At the GW (G0W0 from PBE) level, zinc-blende BeSe (F-43m) (sheared by +3% between the [110] and [001] axes) shows a theoretical min. direct gap of 5.576 eV. When unstrained BeSe (zincblende, F-43m) is measured, the smallest direct gap is 5.5 eV (direct gap at zone centre).
According to HSE06@PBE, HfGeSi2O8 (P2) has a theoretical min. direct gap of 5.633 eV.
According to r²SCAN, InSb (at 8 gigapascals) has a theoretical min. direct gap of 0.857 eV. Experimentally, InSb (sphalerite, F-43m) at ambient pressure has a band gap of 0.18 eV (at Γ).
At the GW (G0W0 from PBE) level, Al2AsSb (P-4m2) (+2% [110] uniaxial strain, lateral dimensions fixed) shows a theoretical min. direct gap of 1.132 eV.
At the HSE level, CuBiSCl2 (Cmcm) shows a theoretical min. direct gap of 1.665 eV. As measured, it has a band gap of 1.44 eV (polycrystal, optical transmission).
According to HSE, InGaAl2N4 (P-42m) has a theoretical min. direct gap of 2.968 eV.
According to LDA, hexagonal CsMgCl3 (P6_3/mmc) (under uniaxial strain of +1.5% in the [0001] direction) has a theoretical min. direct gap of 4.991 eV. Experimentally, unstrained CsMgCl3 (P63/mmc) has a band gap of 8.5 eV.
At the GGA-PBEsol level, CdHgS2 (R3m) (remark: doubtful: the gap is so narrow that the bands may be crossed or inverted) shows a theoretical min. direct gap of 0.041 eV.
At the MS2 level, WMo3S4Te4 (Pm) (under biaxial strain of +3% in the (001) plane) shows a theoretical min. direct gap of 0.971 eV.
At the HSE level, Ga2Al3As5 (R3m) shows a theoretical min. direct gap of 2.144 eV.
At the LDA+SOC level, As2Se3 (C2/m) shows a theoretical min. direct gap of 0.566 eV. Experimentally, As2Se3 (phase not stated) has a smallest direct gap of 2.0 eV (single crystal, 300 K, optical absorption).
At the B3LYP level, TiSi2O6 (C2) (+2% [010] uniaxial strain, lateral dimensions fixed) shows a theoretical min. direct gap of 6.437 eV.
According to r²SCAN, cubic SrF2 (Fm-3m) (at 6 GPa) has a theoretical min. direct gap of 8.039 eV.
According to optB86b-vdW, AlGaN2 (R-3m) (lattice fixed to that of ScGaN2) has a theoretical min. direct gap of 1.526 eV.
At the HSE06@PBE level, Ge5SiN8 (Pm) (sheared by +2.4% between the [010] and [001] axes) shows a theoretical min. direct gap of 3.720 eV.
According to HSE06@PBE, PbSrPt2O6 (P-6m2) has a theoretical min. direct gap of 2.791 eV.
At the GW (G0W0 from LDA) level, K2Te (Fm-3m) (at 3 GPa) shows a theoretical min. direct gap of 4.041 eV.
According to PBE0@PBE, Mg6S3Se2Te (Cm) has a theoretical min. direct gap of 3.631 eV.
At the AM05 level, MgZnGeO4 (Imma) (under uniaxial strain of +2% in the [100] direction) shows a theoretical min. direct gap of 1.968 eV.
According to HSE, WSe3 (P4/ncc) has a theoretical min. direct gap of 1.080 eV.
According to B3LYP, Na3CuO3 (P4_2/mnm) ((110) in-plane biaxial strain of +1.5%, no out-of-plane cell relaxation) has a theoretical min. direct gap of 3.006 eV.
At the HSE06@PBE level, InGaSe2 (P6_3mc) (under biaxial strain of -1% in the (0001) plane) shows a theoretical min. direct gap of 1.314 eV.
At the HSE06@PBE level, SnGe3Si2N8 (Pm) shows a theoretical min. direct gap of 3.621 eV.
According to GGA-PBE, a sheet of Bi2Se2Te (-1% biaxial strain in its plane) has a theoretical min. direct gap of 1.223 eV.
According to HSE06@PBE, hexagonal K3Sb (under biaxial strain of -1% in the (0001) plane) has a theoretical min. direct gap of 1.044 eV. Experimentally, K3Sb (hexagonal, Na3As type, P63/mmc) has a band gap of 1.1 eV (n-type).
At the GGA-PBE level, Sc3InN4 (R-3m) (under uniaxial strain of -4.5% in the [0001] direction) shows a theoretical min. direct gap of 1.762 eV.
At the GGA-PBE level, Ge5SnN8 (Pm) shows a theoretical min. direct gap of 1.295 eV.
At the AM05 level, wurtzite MgO (P63mc) (on the lattice of ZnO) shows a theoretical min. direct gap of 3.709 eV. Experiment gives unstrained MgO (rock-salt, Fm-3m) a band gap of 8.0 eV (approximate value).
At the GW (G0W0 from PBE) level, ferroelectric NaNO2 (under uniaxial strain of -0.8% in the [010] direction) shows a theoretical min. direct gap of 6.807 eV. As measured, unstrained NaNO2 (Imm2) has an optical gap of 3.14 eV (293 K).
According to PBE0, Ti2SnO6 (C2) (under biaxial strain of -1% in the (001) plane) has a theoretical min. direct gap of 6.098 eV.
At the r2SCAN+D3(BJ) level, demicheleite-(Br) (BiSBr) (under uniaxial strain of +3.6% in the [010] direction) shows a theoretical min. direct gap of 2.265 eV. Measurements on BiSBr (Pnma) find a smallest direct gap of 2.25 eV (nanostructure, optical absorption).
At the GGA-PBEsol level, Ga2PAs (Pmn2_1) ((001) in-plane biaxial strain of +2%, no out-of-plane cell relaxation) shows a theoretical min. direct gap of 0.736 eV. Experimentally, GaP0.5As0.5 (alloy, F-43m) has a smallest direct gap of 2.04 eV (polycrystal, 1e+17 carriers per cm³, 300 K, electroreflectance).